Simulation summary

With Tersoff (force field), we obtain for SiGe3 [No. 115] (remark: without LO-TO splitting) a highest zone-center phonon frequency of 434 cm⁻¹.

Calculations on Al5P4Sb [No. 82] with GFN1-xTB (tight binding) (remark: without LO-TO splitting) yield a highest zone-center phonon frequency of 414 cm⁻¹.

When unstrained BN (zinc blende (cubic), F-43m) is measured, the highest zone-centre phonon is 1056 cm⁻¹ (Raman scattering). Calculations on boron nitride [No. 216] (ε_biax = +2% in the (001) plane, all other strains zero) with PBE (remark: without LO-TO splitting) yield a highest zone-center phonon frequency of 988 cm⁻¹.

Calculations on a sheet of PbSe with PBE (remark: without LO-TO splitting) yield a highest zone-center phonon frequency of 167 cm⁻¹.

In the lab, SnO2 (P42/mnm) shows a highest zone-centre phonon of 776 cm⁻¹ (rutile, single crystal, B2g, Raman). Calculations on rutile tin(IV) oxide with LDA (remark: without LO-TO splitting) yield a highest zone-center phonon frequency of 755 cm⁻¹.

With MACE-MPA-0 (machine-learned potential), we obtain for Co2Pd2GeSi3 [No. 6] (remark: without LO-TO splitting) a highest zone-center phonon frequency of 351 cm⁻¹.

As measured, CuAlO2 (rhombohedral delafossite, R-3m) has a highest zone-centre phonon of 767.2 cm⁻¹ (Raman spectroscopy). With rigid-ion Morse (force field), we obtain for 2H-copper aluminum dioxide (remark: without LO-TO splitting) a highest zone-center phonon frequency of 979 cm⁻¹.

As measured, AlB2 (P6/mmm) has a highest zone-centre phonon of 980 cm⁻¹ (hexagonal AlB2-type, Raman scattering). Calculations on aluminium diboride [No. 191] with PBEsol (remark: without LO-TO splitting) yield a highest zone-center phonon frequency of 988 cm⁻¹.

Calculations on TiTa [Cmmm] (-1.2% uniaxial strain along [100]) with CHGNet 0.3.0 (machine-learned potential) (remark: without LO-TO splitting) yield a highest zone-center phonon frequency of 148 cm⁻¹.

With PBE+D3(BJ), we obtain for 1T-titanium(IV) selenide [No. 164] (remark: without LO-TO splitting) a highest zone-center phonon frequency of 311 cm⁻¹.

Calculations on B2 RuAl [Pm-3m] with LDA (remark: without LO-TO splitting) yield a highest zone-center phonon frequency of 326 cm⁻¹.

Calculations on In2GaBAs4 [No. 82] with PET-OMAD-S (machine-learned potential) (remark: without LO-TO splitting) yield a highest zone-center phonon frequency of 561 cm⁻¹.